First-principles data

Q: What does r²SCAN give for Ba2SbBr (R-3m)?
A: The mean atomic volume is 42.7 Å³ per atom.

Q: What does r²SCAN give for Al4P2AsSb (Amm2, no. 38) (+0.75% (001) biaxial strain)?
A: The mean atomic volume is 23.3 Å³ per atom.

Task: estimate the mBEEF result for PdGaO2 (R-3m, no. 166).
Answer: mean atomic volume 11.4 Å³ per atom

Task: estimate the PET-MAD-S 1.6 (machine-learned potential) result for SrAlF6 (Fm-3m, no. 225) (+2.4% (001) biaxial strain).
Answer: mean atomic volume 19.3 Å³ per atom

Q: What does GGA-PBEsol give for Cs4In4PoTe3 (I4mm, no. 107)?
A: The mean atomic volume is 42.0 Å³ per atom.

Task: estimate the vdW-DF result for MgPb2Sn2Se5 (R3m).
Answer: mean atomic volume 29.4 Å³ per atom

Q: What does HSE06 give for CaPd2As3P (Imm2)?
A: The mean atomic volume is 21.6 Å³ per atom.

Q: What does r2SCAN+D3(BJ) give for BaIrO2 (Cmcm, no. 63)?
A: The mean atomic volume is 17.0 Å³ per atom.

Q: What does r²SCAN give for rhombohedral lanthanum aluminum oxide (under uniaxial strain of -0.8% in the [0001] direction)?
A: The mean atomic volume is 10.9 Å³ per atom.
Experimentally, unstrained LaAlO3 (R-3c) has a volume of 11.05 Å³/atom (diffraction).

Task: estimate the HISS result for SrAg2PbGe (Imm2).
Answer: mean atomic volume 24.5 Å³ per atom

Task: estimate the SevenNet-0 (machine-learned potential) result for NiAgIn (Imma, no. 74).
Answer: mean atomic volume 18.6 Å³ per atom

Q: What does r2SCAN+D3(BJ)-ATM give for GeSi5N8 (F-43m) (-1.6% uniaxial strain along [111])?
A: The mean atomic volume is 8.3 Å³ per atom.